Computed values

At the PET-OMAD-S (machine-learned potential) level, SnGeSi4 [P3m1] (at 4 GPa) shows a V/N of 21.5 Å³/atom.
At the PBEsol level, the barium titanium fluoride BaTiF6 [Fm-3m] shows a V/N of 21.9 Å³/atom.
According to LDA, hexagonal close-packed Pd has a V/N of 14.2 Å³/atom. Measurements on Pd (Fm-3m) find a volume of 14.71 Å³/atom (diffraction).
According to r2SCAN+rVV10, Br4 Cl1 I1 In2 [Cm] has a V/N of 31.7 Å³/atom.